DFT results

alpha-quartz SiO2, (0001) facet, 5.5 Å thick layer; DFT-r2SCAN; calculated minimum vertical band gap 4.007 eV; vs lab value: bulk SiO2 (P42/mnm): optical gap = 8.75 eV (single crystal, 290 K, optical absorption threshold)
YScInN3, (110)-oriented slab, ca. 10 Å thick; DFT-HSE06; calculated minimum vertical band gap 1.611 eV
ordered W0.75Mo0.25S1.5Se0.5 (space group Cm, monoclinic); DFT (LDA); calculated minimum vertical band gap 1.424 eV
PbCaH4 (space group Pmn21, orthorhombic), (100) facet, 5.4 Å thick layer; DFT-PBE; calculated minimum vertical band gap 1.068 eV
Ge2Si (space group Imma), (100) surface, 4.0 Å film, hydrogen-capped; HSE06@PBE; calculated minimum vertical band gap 2.862 eV
Li2ClF (space group P4/mmm, tetragonal), (110) facet, 7.2 Å thick layer; HSE06@PBE (remark: doubtful: the cells may differ in a second way, such as a distortion that only some of them made, so their differences needn't come from the stated change); calculated minimum vertical band gap 7.763 eV
CuBiTeSe (space group Pmc21, orthorhombic), (010) facet, 4.4 Å thick layer; PBE+D3; calculated minimum vertical band gap 0.820 eV
InSe (space group R3m, rhombohedral), atomically thin sheet, 2-layer; PBE+D3(BJ); calculated minimum vertical band gap 1.151 eV; vs lab value: bulk InSe (rhombohedral, R3m): smallest direct gap = 1.35 eV
B2NP (space group R3m); DFT-r2SCAN; calculated minimum vertical band gap 1.504 eV
wurtzite AlP (space group P63mc, hexagonal); WC; calculated minimum vertical band gap 2.337 eV; vs lab value: AlP (zincblende, F-43m): smallest direct gap = 3.62 eV (300 K, excitonic gap, photoluminescence)
BiSbSe2Te (space group R3m), sheet, 1 layer; optB88-vdW; calculated minimum vertical band gap 1.155 eV; vs lab value: bulk BiSbSe2Te (alloy, R-3m): band gap = 0.16 eV (300 K, onset of infrared transmittance)
InSb, (110) film, about 9 Å thick; r²SCAN+rVV10; calculated minimum vertical band gap 1.123 eV
BSb (space group F-43m, cubic), (110) facet, 3.7 Å thick layer; DFT-PBE; calculated minimum vertical band gap 1.650 eV
high-temperature BaGeO3; DFT (LDA); calculated minimum vertical band gap 3.675 eV
ZnSe, (110) facet, 12.2 Å thick layer; HSE06@PBE; calculated minimum vertical band gap 2.553 eV; vs lab value: bulk ZnSe (F-43m): band gap = 2.7 eV (bulk)
ordered Ge0.5Si0.5O2 (space group Cmmm, orthorhombic), (010) facet, 9.2 Å thick layer; PBE+D3(BJ); calculated minimum vertical band gap 1.949 eV
ordered GaTe0.5Se0.5 (space group P3m1, trigonal), atomically thin sheet, 3-layer; HSE06@PBE; calculated minimum vertical band gap 1.223 eV; vs lab value: GaTe0.5Se0.5 (alloy, monoclinic, C2/m): band gap = 1.8 eV (nanostructure, photoluminescence)
orthorhombic Sb2Se3, atomically thin sheet, 2-layer; HSE06@PBE; calculated minimum vertical band gap 1.382 eV; vs lab value: bulk Sb2Se3 (orthorhombic, Pnma): smallest direct gap = 1.17 eV (298 K)
WMo2S6 (space group Cm, monoclinic), atomically thin sheet, 2-layer; DFT (LDA); calculated minimum vertical band gap 1.144 eV
WS2 (space group P63/mmc), sheet, 2 layers; DFT-PBE; calculated minimum vertical band gap 1.937 eV; vs lab value: WS2 (P63/mmc): smallest direct gap = 1.97 eV (roughly, as the A exciton's energy, at an unstated temperature, by spectroscopic ellipsometry, on exfoliated multilayer flakes)
BaCdAsF (space group P4/nmm, tetragonal), (100) facet, 6.6 Å thick layer; PBE0@PBE; calculated minimum vertical band gap 2.032 eV
2H-WTe2 (space group P63/mmc, hexagonal), atomically thin sheet, 3-layer; WC; calculated minimum vertical band gap 1.024 eV
HfSn2S5Se (space group Cm, monoclinic); DFT (LDA); calculated minimum vertical band gap 0.563 eV
Ag2Se (space group Cmcm); RPBE; calculated minimum vertical band gap 0.571 eV; vs lab value: Ag2Se (P212121): band gap = 0.07 eV (approximate)
Li3Sb (space group P63/mmc, hexagonal), (11-20) facet, 4.6 Å thick layer; HSE06@PBE; calculated minimum vertical band gap 1.360 eV; vs lab value: Li3Sb (Fm-3m): smallest direct gap = 3.1 eV (film, optical)
TiSiO4 (space group Pmn21, orthorhombic), (100) facet, 4.2 Å thick layer; DFT-PBE; calculated minimum vertical band gap 0.487 eV
fluorite-type PbF2, (111) facet, 3.4 Å thick layer; HSE06@PBE; calculated minimum vertical band gap 5.835 eV; vs lab value: bulk PbF2 (Fm-3m): band gap = 5.84 eV (298 K, reflectance)
orthorhombic LiGaS2, (100) facet, 16.4 Å thick layer; PBE0@PBE; calculated minimum vertical band gap 4.371 eV; vs lab value: bulk LiGaS2 (Pna21): band gap = 4.15 eV
BAs, (110)-oriented slab, ca. 14 Å thick; HSE06+D3(BJ); calculated minimum vertical band gap 2.327 eV
rocksalt AgCl (space group Fm-3m, cubic); DFT-PBE; calculated minimum vertical band gap 2.904 eV; vs lab value: smallest direct gap = 5.1 eV (roughly, at an unstated temperature, from the absorption edge)
WSTe (space group Cm, monoclinic), atomically thin sheet, 2-layer; DFT (LDA); calculated minimum vertical band gap 1.030 eV
tetragonal LiInO2, (100) facet, 10.8 Å thick layer; DFT-PBE; calculated minimum vertical band gap 2.128 eV